{"compound": "CoZnOSe", "space_group": "P3m1", "system": "with the lattice vectors of CoZnOS", "method": "PBE+U", "DOS within ~0.2 eV of EF [states/eV per atom]": 0.198, "avg. Fermi velocity vF [10⁵ m/s]": 2.127, "spin polarization P close to the Fermi level [%]": -52.35, "maximum site-projected spin moment [μ_B]": 2.539}
{"compound": "ZrW2Mo", "space_group": "P2/m", "system": "at p = 20 GPa", "method": "PBE", "lattice constant a [Å]": 2.757, "lattice parameter b [Å]": 4.479, "unit-cell parameter c [Å]": 5.211, "D_calc [g cm⁻³]": 14.57, "average nearest-neighbor distance [Å]": 2.701, "d_min(Zr–first shell) [Å]": 2.716}
{"compound": "SnGeSi", "space_group": "P-3m1", "method": "rSCAN", "DOS within ~0.2 eV of EF [states/eV per atom]": 0.024}
{"compound": "hexagonal LiI", "method": "GW (G0W0@PBE)", "calculated min. direct gap [eV]": 6.391, "measured": "LiI (P63mc): optical gap = 6.12 eV (film, exciton spectrum)"}
{"compound": "InTe", "space_group": "R3m", "method": "PBE+D3(BJ)", "calculated E_gap [eV]": 0.20, "measured": "InTe (tetragonal TlSe-type, I4/mcm): band gap = 0.4 eV (77 K, scanning tunnelling spectroscopy)"}
{"compound": "Co3Fe", "space_group": "P-3m1", "method": "PET-OMat-S (machine-learned potential)", "incompressibility [GPa]": 133}
{"compound": "LiO", "space_group": "P4_2/mmc", "method": "PET-OMAD-S (machine-learned potential)", "remark": "without LO-TO splitting", "highest optical phonon frequency at Γ [cm^-1]": 627, "measured": "LiO (P63/mmc): highest zone-centre phonon = 790 cm⁻¹ (powder, Raman)"}
{"compound": "CdMnSe2", "space_group": "Pm", "method": "LDA (VWN)", "effective mass of electrons [mₑ]": 0.13}
{"compound": "TiCoSi4", "space_group": "Amm2", "method": "r²SCAN", "remark": "doubtful: it includes the strain energy of another functional's geometry", "formation enthalpy [eV/atom]": -0.19}
{"compound": "B27 TiSi", "system": "uniaxial strain ε = +1% along [010]", "method": "PBEsol", "DOS within ~0.2 eV of EF [states/eV per atom]": 0.280}
{"compound": "Ge3Si", "space_group": "P3m1", "system": "+1.5% biaxial strain in (0001), no Poisson relaxation", "method": "GFN1-xTB (tight binding)", "wavenumber of the lowest-lying optical phonon at the Brillouin zone centre (negative if imaginary) [cm^-1]": 44.02}
{"compound": "TiO2", "space_group": "P3221", "method": "PBEsol+U", "effective mass of electrons [mₑ]": 1.41, "measured": "TiO2 (anatase, I41/amd): electron mass = 1 m_e (single crystal)"}